{"compound": "FeCo2", "space_group": "P4/mmm", "system": "(110) surface", "method": "RPBE", "hydrogen adsorption energy calculated with the RPBE functional [eV]": -0.43, "ΔE_CH₃* (RPBE) [eV]": 0.70, "H adsorption energy minus CH₃ adsorption energy (RPBE) [eV]": -1.13}
{"compound": "tetragonal ordered CdSe₀.₈S₀.₂", "space_group": "I-4, No. 82", "method": "HSE06", "calculated minimum direct band gap [eV]": 1.59, "bandgap calculated with spin–orbit coupling (SOC) [eV]": 1.47}
{"compound": "monoclinic Nb₂Se", "space_group": "C2/m, No. 12", "method": "PBEsol", "net magnetic moment μ [Bohr magnetons per atom]": 0.00}
{"compound": "cubic UNi₄Zn", "space_group": "F-43m, No. 216", "system": "(100) surface plane", "method": "r2SCAN", "surface energy γ [J m⁻²]": 1.94}
{"compound": "trigonal Pt₃P₂S₈", "space_group": "P-3m1, No. 164", "method": "the study of doping limits (r2SCAN+rVV10, against HSE06's band edges)", "n-type pinning energy below the CBM [eV]": 0.92}
{"compound": "D022-TiGa₃", "space_group": "I4/mmm, No. 139", "method": "PBEsol", "E_form [eV/atom]": -0.43}
{"compound": "hexagonal Sc₂In", "space_group": "P6₃/mmc, No. 194", "system": "(10-12) surface plane", "method": "r2SCAN", "surface energy γ [J m⁻²]": 1.29}
{"compound": "cubic Fe₃Ni₁₃", "space_group": "Im-3m, No. 229", "system": "elements: metals", "method": "r2SCAN", "lowest E_f (antisite pair) [eV]": -0.04}
{"compound": "tetragonal TiTcGa", "space_group": "I4mm, No. 107", "system": "(110) surface plane", "method": "r2SCAN", "WF [eV]": 4.65}
{"compound": "Ag2In2Se3S", "space_group": "C2", "method": "r2SCAN+rVV10", "E_form [eV/atom]": -0.51}
{"compound": "tetragonal Hf₄PdAg", "space_group": "P4/mmm, No. 123", "method": "r2SCAN", "volume [Å^3/atom]": 19.9}
{"compound": "trigonal Fe₃Co₄Ge₂", "space_group": "P-3m1, No. 164", "method": "r2SCAN", "volume [Å^3/atom]": 11.6}
{"compound": "tetragonal FeIr₈", "space_group": "I4/mmm, No. 139", "method": "r2SCAN", "incompressibility [GPa]": 343}
{"compound": "Hf2Pt3", "space_group": "I4/mmm", "method": "r2SCAN", "E_form [eV/atom]": -1.18}
{"compound": "rhombohedral Mg₂RhCu₃", "space_group": "R-3m, No. 166", "system": "(02-21) surface plane", "method": "r2SCAN", "surface energy γ [J m⁻²]": 1.49}
{"compound": "orthorhombic Cu₂SnTeS₂", "space_group": "Cmc2₁, No. 36", "method": "HSE06", "calculated E_gap [eV]": 0.71}
{"compound": "cubic CoS₂", "space_group": "Pa-3, No. 205", "system": "(201) surface plane", "method": "r2SCAN", "surface energy γ [J m⁻²]": 0.84}
{"compound": "monoclinic Sr₃B₂S₆", "space_group": "C2/c, No. 15", "method": "PBEsol ΔSCF, scaled to measurement", "est. first 4f-to-5d transition energy of Ce(III) in absorption [eV]": 2.81}
{"compound": "orthorhombic SrNdCuS₃", "space_group": "Pnma, No. 62", "experiment": "band gap = 1.94 eV (powder, diffuse reflectance)", "method": "HSE06", "remark": "4f levels left out", "calculated minimum direct band gap [eV]": 1.91}
{"compound": "orthorhombic Ba₂AsS₃I", "space_group": "Pnma, No. 62", "method": "r2SCAN+rVV10", "ρ_calc [g cm⁻³]": 4.53, "energy relative to the most stable decomposition products [meV per atom]": -45, "E_coh [eV/atom]": 4.28}
{"compound": "monoclinic Bi₂MgSnO₆", "space_group": "P2₁/c, No. 14", "method": "HSE06", "calculated E_gap [eV]": 4.04}
{"compound": "rhombohedral ordered GeTe₀.₂Se₀.₈", "space_group": "R3m, No. 160", "system": "(10-17) surface plane", "method": "r2SCAN+rVV10", "surface energy γ [J m⁻²]": 0.42}
{"compound": "tetragonal LiCa₂CuN₂", "space_group": "P4₂/mnm, No. 136", "method": "r2SCAN", "self-trapped hole level depth [eV]": 0.46, "EST (hole) [eV]": 0.101}
{"compound": "hexagonal Sc₂BiSe", "space_group": "P6₃/mmc, No. 194", "system": "(10-10) surface plane", "method": "r2SCAN+rVV10", "surface energy γ [J m⁻²]": 0.91}
{"compound": "CaBe2Ge2-type ThNi₂P₂", "system": "(112) surface plane, without spin polarization", "method": "r2SCAN", "WF [eV]": 3.78}
{"compound": "orthorhombic Sr₂Si₅N₈", "space_group": "Pmn2₁, No. 31", "experiment": "band gap = 4.68 eV (orthorhombic, powder, diffuse reflection spectroscopy)", "method": "HSE06", "calculated E_gap [eV]": 4.47}
{"compound": "monoclinic LaNb₃O₉", "space_group": "P2₁/m, No. 11", "method": "HSE06", "net magnetic moment μ [Bohr magnetons per atom]": 0.00}
{"compound": "orthorhombic CaMg₂₈CoCr₂O₃₂", "space_group": "Fmm2, No. 42", "method": "HSE06", "calculated E_gap [eV]": 2.12}
{"compound": "orthorhombic Hf₃As₂", "space_group": "Pnma, No. 62", "method": "r2SCAN", "E_form [eV/atom]": -1.02}
{"compound": "monoclinic HfTeSe₄", "space_group": "P2/m, No. 10", "method": "HSE06", "calculated E_gap [eV]": 1.17}
{"compound": "monoclinic Pb₇CuGa₁₆Te₁₆Se₁₆", "space_group": "C2, No. 5", "method": "PBEsol", "largest site-resolved magnetic moment [Bohr magnetons]": 0.24, "Js [T]": 0.00, "energy by which FM order is favored over the best competing order [meV per magnetic atom]": -2}
{"compound": "GeO", "space_group": "P212121", "method": "r2SCAN+rVV10", "net magnetic moment μ [Bohr magnetons per atom]": 0.00}